Calculated properties

Within r2SCAN+U+rVV10 shifted to the HSE06 gap, Tl2PbVCl6 [P-1] is found to have a long-wavelength refractive index of 2.01, an optical permittivity ε$_{opt}$ of 4.05, a refractive index at 589 nm of 2.08, a birefringence in the long-wavelength limit of 0.038, a birefringence value (Δn) at λ = 589 nm of 0.042 and an Abbe coefficient of 21.
Within r2SCAN shifted to the HSE06 gap, sillenite Bi$_{12}$SiO$_{20}$ is found to have a long-wavelength refractive index of 2.25, an optical permittivity ε$_{opt}$ of 5.08, a refractive index at 589 nm of 2.34, an Abbe coefficient of 21, a direct absorption edge (α = 1 μm⁻¹) of 4.11 eV and a calculated energy difference ΔE (absorption onset minus band gap) of 0.19 eV. Experimentally, Bi12SiO20 (I23) has a refractive index of 2.53 (at 633 nm) and an electronic permittivity of 5.7 (long-wavelength limit of the refractive index squared).